Calculated properties

When FO<sub>4</sub>Rb<sub>3</sub>S in P-43m, No. 215 is calculated with r²SCAN, the ΔH<sub>f</sub> is -2.19 eV per atom.

We ran r²SCAN on Zr2Cu in P6222 and found that its average volume per atom is 19.1 Å^3/atom. In experiments on Zr2Cu (I4/mmm), the volume is 19.33 Å³/atom (diffraction).

We ran r2SCAN+U+rVV10 on Ba<sub>4</sub>FeO<sub>5</sub> in Pmmm, No. 47 and found that its average volume per atom is 18.9 Å^3/atom.

When Hf<sub>2</sub>InN in P6<sub>3</sub>/mmc, No. 194 is calculated with r²SCAN, the mass density is 12.05 g cm⁻³, the signed distance to the hull of all other phases (positive above) is -27 meV per atom, the cohesive energy of the solid is 6.11 eV per atom and the density of states at the Fermi energy is 0.36 per eV per atom.

When CaLa<sub>2</sub>Se<sub>4</sub> in I-42d, No. 122 (NSP calculation) is calculated with r²SCAN, the ΔH<sub>f</sub> is -2.33 eV per atom.

When CaCrF5 in C2/c is calculated with r2SCAN+U+rVV10, the mass density is 3.18 g cm⁻³ and the signed distance to the hull of all other phases (positive above) is 21 meV per atom.

When rubidium dichloroiodate in R-3m, No. 166 is calculated with r²SCAN, the ΔH<sub>f</sub> is -1.25 eV per atom. In the lab, RbICl2 (Pnma) shows a formation enthalpy of -491.3 kJ/mol (powder, reaction calorimetry with aqueous silver nitrate).

We ran r²SCAN on ReMn7N2 in P4/mmm and found that its mass density is 8.21 g cm⁻³, its signed distance to the hull of all other phases (positive above) is 63 meV per atom, its cohesive energy of the solid is 4.21 eV per atom and its density of states at the Fermi energy is 0.43 per eV per atom.

When VCl4 in P2/m is calculated with r2SCAN+rVV10, the magnetization M is 0.00 μB/atom.

We ran r2SCAN+U on Ba2Co4O7 in Imm2 and found that its maximum on-site magnetic moment is 2.73 Bohr magnetons, its μ<sub>0M</sub> is 0.00 T and its energy gain of the FM state over the most stable alternative spin configuration is -80 meV per magnetic atom.

We ran r2SCAN+rVV10 on Bi<sub>3</sub>ClO<sub>4</sub> in C2/c, No. 15 and found that its rigidity modulus is 25 GPa and its Young's modulus E is 63 GPa.

We ran r2SCANh on Cl<sub>5</sub>NbORb<sub>2</sub> in I4mm, No. 107 and found that its computed bandgap is 3.12 eV.